Calculated properties

BaSiP2O8 (#12), at 1.5 GPa by DD-r²SCANH → theoretical energy band gap 9.64 eV
Li2CN2 (I4/mmm) by DFT-LDA → volume per atom 11.0 A^3/atom; vs experimental value: volume = 11.78 Å³/atom (diffraction)
BeZn3Te4 (#121) by MACE-MPA-0 (machine-learned potential) → heat of formation -0.46 eV atom⁻¹
Zr3AlC (#221) by HSE06 hybrid DFT → heat of formation -0.64 eV atom⁻¹
B12SiC (R3m) by GGA-PBEsol (remark: doubtful: the cell and its end members may not have kept one structure) → energy relative to the composition-weighted average of B6C and B6Si in their R-3m forms -19.24 meV per atom
CrTiSiC3 (#156) by HSE06 hybrid DFT → volume per atom 11.5 A^3/atom
AgPtNiZn (#119), on the lattice of MgPtNiZn by r2SCAN meta-GGA → DOS near EF (about ±0.2 eV) 0.468 states/eV per atom, average electron speed at the Fermi level 5.807 10⁵ m/s, spin polarization near EF -15.75 %, largest single-site spin moment (m_max) 0.114 Bohr magnetons, intraband plasma frequency ωp (isotropic average) 6.232 eV, bare in-plane plasma frequency ωp,ab 5.854 eV
α-quartz SiO2 (#154), at 8 GPa by r2SCAN meta-GGA → a-axis length 4.660 Å, c lattice constant 5.239 Å, crystallographic density Dx 3.038 g/cm^3, mean distance to the closest neighbouring atom 1.603 Å, shortest O nearest-neighbour distance 1.603 Å, longest O–neighbour distance in the first coordination sphere 1.612 Å; vs experimental value: SiO2 (α-quartz (low quartz), P3121) at ambient pressure: density = 2.65 g/cm³; SiO2 (α-quartz, P3221) at ambient pressure: a = 4.914, c = 5.405 Å
Mn2CoAl (#216), +1% uniaxial strain along [001], other dimensions held by HSE06 hybrid DFT → net spin moment 2.02 μB/atom; vs experimental value: unstrained Mn2CoAl (F-43m): saturation moment per atom = 0.4825 μB (polycrystal, spontaneous magnetisation from isotherms at 2 K up to 10 T)
ZrVW (P4/nmm) by BLYP → DOS near EF (about ±0.2 eV) 1.227 states/eV per atom
WMo2S2Se4 (Cm) by GGA-PBEsol (remark: doubtful: it includes the strain energy of another functional's geometry) → heat of formation -0.74 eV atom⁻¹
NaSbO2 (#15) by DFT-LDA (remark: doubtful: it includes the strain energy of another functional's geometry) → heat of formation -1.72 eV atom⁻¹
CaSc2Se4 (#97) by PET-OMAD-S (machine-learned potential) → lowest optical-branch frequency at the BZ center (negative for an imaginary mode) -25.08 cm-1
AlTiPt6 (#123) by r2SCAN meta-GGA → ρ(300 K) 30.9 μΩ cm
Na2Pd3O4 (#71) by r2SCAN meta-GGA → volume per atom 12.2 A^3/atom
Ir2AuZn3 (Cmmm) by HSE06 hybrid DFT → DOS near EF (about ±0.2 eV) 0.156 states/eV per atom